Simulation summary

crystal  symmetry  case  theory  remark  result  experiment
gallium(III) antimonide-I  -  -  MACE-MPA-0 (machine-learned potential)  -  average volume per atom 29.8 Å³/atom  -
orthorhombic TaSi  Cmmm  in the ZrSi lattice  DFT (LDA)  -  mean nearest-neighbour (NN) spacing 2.719 Å; avg. NN distance at the Ta site (12 neighbors) 2.908 Å  -
monoclinic AlYN2  C2/m  -  DFT-r2SCAN  -  direction-averaged hole mass mh (harmonic mean) 1.052 m₀  -
HfTiVN3  P3m1  -0.8% biaxial strain in the (10-10) plane  DFT-r2SCAN  -  DOS within ~0.2 eV of EF 0.476 states/eV per atom; energy relative to the unstrained structure 2.466 meV atom⁻¹; mean in-plane normal stress in the tension-positive convention -4.556 GPa  -
tetragonal Co2LaGeSi  I4mm  (110) biaxial strain, ε = -1.5%  DFT-PBEsol  -  calculated bandgap 0.00 eV  -
rhombohedral W2CGe  R-3m  -  DFT-PBEsol  -  calculated bandgap 0.00 eV  -
fcc Ir  Fm-3m  -  GFN1-xTB (tight binding)  -  vL (polycrystal) 4.129 km s⁻¹; transverse elastic wave velocity in the polycrystal 2.284 km s⁻¹; ΘD (elastic) 305.5 K  longitudinal speed of sound 5380 m/s, or 5.38 km/s (fcc, 293 K), transverse speed of sound 3050 m/s, or 3.05 km/s (fcc), Debye temperature 420 K (calorimetric, fit of specific heat)
cubic spinel cadmium indium oxide  -  -  PET-OMat-S (machine-learned potential)  -  average volume per atom 14.5 Å³/atom  volume 13.75 Å³/atom (diffraction)
hexagonal ordered W0.5Mo0.5Se2  P-6m2  (0001) biaxial strain, ε = +2.4%  PBE+D3(BJ)  -  lowest q = 0 optical phonon frequency ν_opt (minus sign if imaginary) 26.92 cm⁻¹  -
cubic GaAuRb2F6  Fm-3m  -  DFT-PBEsol  -  lattice parameter a 8.716 Å; theoretical density 5.534 g cm⁻³; mean nearest-neighbour (NN) spacing 2.212 Å  -
monoclinic ordered Ga1.5Al0.5O3  Cm  under uniaxial strain of +2% in the [010] direction, other dimensions fixed  DFT-PBEsol  -  mean nearest-neighbour (NN) spacing 1.844 Å; shortest center-to-vertex distance in the Al coordination polyhedron 1.784 Å; distance from aluminum to the furthest atom in its first coordination sphere 1.816 Å  -
tetragonal strontium nickel molybdate  -  uniaxial [100] strain of +3%  DFT-PBEsol  -  average volume per atom 12.1 Å³/atom  unstrained Sr2NiMoO6 (I4/m): volume 12.16 Å³/atom (diffraction)
trigonal ordered Sn0.5Si0.125Ge0.375  P3m1  -  GFN1-xTB (tight binding)  -  average volume per atom 28.1 Å³/atom  -
monoclinic PtHfS4  P2/m  (100) biaxial strain, ε = -3.6%  r2SCAN+rVV10  -  average volume per atom 19.7 Å³/atom  -
orthorhombic ordered In0.8Ga0.2P0.4As0.6  Imm2  (100) biaxial strain, ε = +3%  DFT-PBE  -  energy relative to the unstrained structure 16.38 meV atom⁻¹; mean in-plane normal stress in the tension-positive convention 3.138 GPa  -
orthorhombic W3Ge2Si4  Fmm2  (010) biaxial strain, ε = +0.8%  TPSS  doubtful  DOS within ~0.2 eV of EF 0.125 states/eV per atom  -
tetragonal Ti2PbSrO6  I-42m  -  DFT-PBEsol  -  lattice parameter a 5.518 Å; cell length c 7.840 Å; theoretical density 6.770 g cm⁻³; mean nearest-neighbour (NN) spacing 2.097 Å  -
tetragonal SnMgO2  P4mm  under an applied pressure of 2 GPa  PBE+D3(BJ)  doubtful  cell length c 4.282 Å  -
rhombohedral diindium trisulfide  R-3m  (0001) biaxial strain, ε = -1.5%  PBE+D3(BJ)  -  average volume per atom 21.7 Å³/atom  unstrained In2S3 (R-3c): volume 21.83 Å³/atom (diffraction)
orthorhombic ordered Cd0.2Zn0.8S0.2Se0.8  Imm2  -  DFT-PBEsol  -  lattice parameter a 3.991 Å; unit-cell edge length b 4.009 Å; cell length c 28.46 Å; theoretical density 5.265 g cm⁻³; mean nearest-neighbour (NN) spacing 2.429 Å  -
scheelite-type strontium tungsten oxide  -  -  DFT-PBEsol  -  lattice parameter a 5.406 Å; cell length c 11.84 Å; theoretical density 6.438 g cm⁻³; mean nearest-neighbour (NN) spacing 1.915 Å; shortest center-to-vertex distance in the O coordination polyhedron 1.786 Å; distance from oxygen to the furthest atom in its first coordination sphere 1.786 Å  a = 5.417, c = 11.956 Å (scheelite, powder, XRD Rietveld refinement), density 6.354 g/cm³ (scheelite)
orthorhombic Sn2CuAg5  Pmm2  -  DFT-PBE  -  lattice parameter a 4.816 Å; unit-cell edge length b 5.949 Å; cell length c 5.214 Å; theoretical density 9.341 g cm⁻³; mean nearest-neighbour (NN) spacing 2.925 Å; shortest center-to-vertex distance in the Cu coordination polyhedron 2.924 Å  -
hexagonal InPd4  P-6m2  -  PET-OMat-S (machine-learned potential)  -  lowest q = 0 optical phonon frequency ν_opt (minus sign if imaginary) 27.42 cm⁻¹  -
low-temperature 4H-strontium manganese trioxide  -  -  AM05  not the ground state  largest atomic spin magnetic moment 2.346 Bohr magnetons  ordered moment 2.27 μB (for Mn, at a low temperature, by neutron diffraction, on a powder)
RhCoCuNi  C2  -  DFT-r2SCAN  -  DOS within ~0.4 eV of EF 0.898 states/eV per atom; DOS spin polarization near EF -60.68 %; largest atomic spin magnetic moment 2.151 Bohr magnetons  -
trigonal Hg3SeTe2  P3m1  -  DFT-PBEsol  -  formation enthalpy -0.14 eV/atom  -
orthorhombic TlMg10As  Amm2  in the Mg10AlAs lattice  r2SCAN+rVV10  -  DOS within ~0.4 eV of EF 0.356 states/eV per atom  -
tetragonal ordered Rb0.25Cs0.75Br0.25I0.25Cl0.5  P4/mmm  -  DFT-PBEsol  -  average volume per atom 45.3 Å³/atom  -
tetragonal NiW  P4/mmm  (001) biaxial strain, ε = -1.6%  CHGNet 0.3.0 (machine-learned potential)  -  energy relative to the unstrained structure 4.136 meV atom⁻¹; mean in-plane normal stress in the tension-positive convention -3.154 GPa  -
cubic perovskite calcium titanium trioxide  -  -  DFT-HSE06  -  calculated bandgap 3.34 eV  CaTiO3 (perovskite, Pnma): band gap 3.49 eV (commercial sample)
monoclinic SnPbK2O3  C2  (001) biaxial strain, ε = +1%  HSE06@PBE  doubtful: the step to a band edge, which was taken from another method's bands, may not hold here  calculated minimum direct band gap 1.914 eV  -
NbWRh3Co3  P-4m2  -  DFT-PBE  -  average volume per atom 13.3 Å³/atom  -